DFT results

## Ba7LuTa16O48 (Cm)
B3LYP results
mean atomic volume: 15.7 Å³/atom

## Cd₃O₂S (Cmc2₁)
HSE06 results
mean atomic volume: 18.8 Å³/atom

## BaCl₆Sn₂ (C2/m)
HSE06+D3 results
mean atomic volume: 29.7 Å³/atom

## hafnium diselenide (R3̄m)
r2SCAN+rVV10 results
mean atomic volume: 27.7 Å³/atom

## Hf₂OsTc (Fm3̄m)
r²SCAN results
mean atomic volume: 17.1 Å³/atom

## rubidium tetrafluoroaluminate (Pmmn)
r²SCAN results
mean atomic volume: 13.6 Å³/atom
experiment: volume = 13.63 Å³/atom (diffraction)

## CuNb₄Si (P4/mcc)
r2SCAN+rVV10 results
mean atomic volume: 16.1 Å³/atom

## Fe₁₅MgTi₁₆ (Fm3̄m)
r²SCAN results
mean atomic volume: 12.9 Å³/atom

## AlNV₂ (P6₃/mmc), no spin
r2SCAN+rVV10 results
mean atomic volume: 11.4 Å³/atom

## Al₄₀GaO₉₆Sc₂₃ (C222)
r²SCAN results
mean atomic volume: 9.9 Å³/atom

## BaO₁₀P₂V₂ (Cc)
r2SCAN+U results
mean atomic volume: 12.2 Å³/atom
experiment: BaO10P2V2 (P21/c): volume = 13.01 Å³/atom (diffraction)

## CdGa₂Se₂ (R3̄m)
rev-vdW-DF2 results
mean atomic volume: 27.3 Å³/atom